{"formula": "Ti2Se3S3", "case": "2D sheet", "xc": "MACE-MPA-0 (machine-learned potential)", "remark": "doubtful; without LO-TO splitting", "highest-frequency Γ mode without LO–TO splitting [cm⁻¹]": 497}
{"formula": "infinite-layer CaCuO2", "xc": "MACE-MPA-0 (machine-learned potential)", "isotropic shear modulus μ (Hill approximation) [GPa]": 68.62, "modulus of elasticity (Hill average) [GPa]": 174.3, "c11 [GPa]": 275.9, "c12 [GPa]": 142.2, "c13 [GPa]": 37.52, "c33 [GPa]": 198.5}
{"formula": "TiN (titanium nitride)", "case": "uniaxial [001] strain of -3%", "xc": "GFN1-xTB (tight binding)", "strain-induced change in total energy [meV per atom]": 7.227, "σ (uniaxial, tension positive) [GPa]": -8.848}
{"formula": "V2WMoS8", "sg": "Pmm2", "case": "+3% biaxial strain in the (010) plane", "xc": "optB88-vdW", "volume [A^3/atom]": 19}
{"formula": "hafnium tungsten oxide HfWO4", "sg": "Pc", "xc": "GGA-PBE", "average of the 5 shortest interatomic distances from the W site [Å]": 2.004}
{"formula": "ZnSiN2 (zinc silicon nitride)", "sg": "R3m", "case": "at 5 GPa", "xc": "GGA-PBEsol", "me* [m_e]": 0.24}
{"formula": "hafnium molybdenum nitride HfMoN2", "sg": "Imm2", "xc": "r²SCAN", "remark": "doubtful: it includes the strain energy of another functional's geometry", "enthalpy of formation [eV per atom]": -1.1}
{"formula": "Mn2FeNi3 intermetallic", "sg": "Pmmm", "case": "uniaxial [100] strain of -2%", "xc": "GGA-PBEsol", "density of states within about 0.2 eV of the Fermi energy [states/eV per atom]": 1.242, "spin polarization near the Fermi level [%]": 28.64, "highest spin magnetic moment among all atomic sites [μ_B]": 2.304}
{"formula": "Sr2AsH", "sg": "P4/mmm", "case": "-3% biaxial (001) strain at constant perpendicular cell length", "xc": "GGA-PBE", "mean distance to the closest neighbouring atom [Å]": 2.658, "minimum first-shell coordination distance d_min of As [Å]": 3.216, "first-shell As bond distance (max.) [Å]": 3.216}
{"formula": "HfGeO4 (hafnium germanate)", "sg": "R-3m", "xc": "MACE-MPA-0 (machine-learned potential)", "volume [A^3/atom]": 10, "measured": "HfGeO4 (I41/a): volume 10.34 Å³/atom (diffraction)"}
{"formula": "monoclinic nickel diphosphide", "case": "under biaxial strain of +0.8% in the (100) plane", "xc": "LDA", "remark": "doubtful: the k-points may have missed a band edge, or a crossing of bands", "hole conductivity effective mass (directional harmonic mean) [m_e]": 0.251}
{"formula": "OsPt2Ni intermetallic", "sg": "P4/mmm", "xc": "PET-OMat-S (machine-learned potential)", "c44 [GPa]": 123.4, "Poisson's ratio (Voigt–Reuss–Hill average)": 0.319, "vL (polycrystal) [km/s]": 4.646, "shear sound speed (polycrystalline) [km/s]": 2.393, "Debye temperature derived from elastic moduli [K]": 329.6}
{"formula": "Mg2SO", "sg": "P4/mmm", "case": "under biaxial strain of -0.5% in the (001) plane", "xc": "TASK", "theoretical energy band gap [eV]": 5.5}
{"formula": "lithium tantalum niobium oxide Li2TaNbO6", "sg": "Amm2", "case": "under biaxial strain of +1.5% in the (100) plane", "xc": "GGA-PBE", "remark": "doubtful", "me* [m_e]": 2.79}
{"formula": "zinc cadmium magnesium oxide ZnCdMg4O6", "sg": "Cm", "xc": "GGA-PBE", "volume [A^3/atom]": 13}
{"formula": "yttrium zirconium sulfide YZrS2", "sg": "R-3m", "case": "at 6 GPa", "xc": "LDA", "density of states within about 0.2 eV of the Fermi energy [states/eV per atom]": 0.446, "⟨vF⟩ [10⁵ m/s]": 7.733}
{"formula": "hafnium titanium selenide HfTiSe4", "sg": "Pc", "xc": "GGA-PBE", "enthalpy of formation [eV per atom]": -1.0}
{"formula": "lead zirconium niobium oxide Pb2ZrNbO6", "sg": "P4mm", "case": "+2.4% biaxial (001) strain at constant perpendicular cell length", "xc": "SevenNet-l3i5 (machine-learned potential)", "strain-induced change in total energy [meV per atom]": 14.74, "mean biaxial stress (tension positive) [GPa]": 6.270}
{"formula": "ZrWSSe3", "sg": "P3m1", "xc": "PBE+D3(BJ)", "enthalpy of formation [eV per atom]": -0.9}
{"formula": "gamma-GaSe", "sg": "R3m", "case": "-1.6% biaxial strain in the (0001) plane", "xc": "HSE06@PBE", "remark": "doubtful: the step to a band edge, which was taken from another method's bands, may not hold here", "theoretical energy band gap [eV]": 1.8, "measured": "unstrained GaSe (R3m): band gap 2.0 eV"}
{"formula": "scandium indium aluminum nitride Sc2In2Al3N7", "sg": "R3m", "case": "under biaxial strain of -1% in the (0001) plane", "xc": "GGA-PBEsol", "volume [A^3/atom]": 10}
{"formula": "tantalum niobium carbide TaNbC2", "sg": "P-6m2", "xc": "GGA-PBE", "density of states within about 0.2 eV of the Fermi energy [states/eV per atom]": 0.447}
{"formula": "Ta2NbMoP4", "sg": "Pmm2", "xc": "r²SCAN", "theoretical energy band gap [eV]": 0.0}
{"formula": "HfTaVC2", "sg": "R3m", "xc": "PET-OMat-S (machine-learned potential)", "isotropic shear modulus μ (Hill approximation) [GPa]": 130.8, "modulus of elasticity (Hill average) [GPa]": 326.9, "c11 [GPa]": 407.1, "c12 [GPa]": 115.1, "c13 [GPa]": 124.9, "c33 [GPa]": 413.4}
{"formula": "Mg2Cd3SeTe4", "sg": "R3m", "xc": "GGA-PBE", "mass per unit volume [g/cm³]": 4.747, "mean distance to the closest neighbouring atom [Å]": 2.772, "unit-cell parameter a [Å]": 4.594, "unit cell dimension c [Å]": 56.00, "average of the 4 shortest interatomic distances from the Cd site [Å]": 2.828}
{"formula": "B2 WMo", "xc": "GGA-PBE", "enthalpy of formation [eV per atom]": 0.0}
{"formula": "α-germanium telluride", "case": "at 1.5 GPa", "xc": "GGA-PBEsol", "unit-cell parameter a [Å]": 4.131, "unit cell dimension c [Å]": 10.32, "mass per unit volume [g/cm³]": 6.539, "mean distance to the closest neighbouring atom [Å]": 2.820, "minimum first-shell coordination distance d_min of Te [Å]": 2.820, "first-shell Te bond distance (max.) [Å]": 3.072, "measured": "GeTe (R3m) at ambient pressure: density 6.14 g/cm³; GeTe (rhombohedral, R3m) at ambient pressure: a = 4.164, c = 10.69 Å (298 K, hexagonal axes)"}
{"formula": "PtSeTe", "sg": "P3m1", "xc": "optB88-vdW", "volume [A^3/atom]": 24}
{"formula": "cadmium zinc chloride Cd2ZnCl6", "sg": "P-3m1", "case": "uniaxial ε_[11-20] = +4.5%, ε⊥ = 0", "xc": "PBE+D4", "remark": "doubtful", "hole conductivity effective mass (directional harmonic mean) [m_e]": 1.855}
{"formula": "Co2ZrPt2 intermetallic", "sg": "I4/mmm", "xc": "MACE-MPA-0 (machine-learned potential)", "enthalpy of formation [eV per atom]": -0.3}
{"formula": "SnGeTe2", "sg": "R3m", "case": "under biaxial strain of +2% in the (0001) plane", "xc": "GGA-PBEsol", "strain-induced change in total energy [meV per atom]": 5.407, "mean biaxial stress (tension positive) [GPa]": 1.523}
{"formula": "Co3Cu2 intermetallic", "sg": "Immm", "case": "uniaxial [100] strain of +0.8%", "xc": "LDA", "volume [A^3/atom]": 10}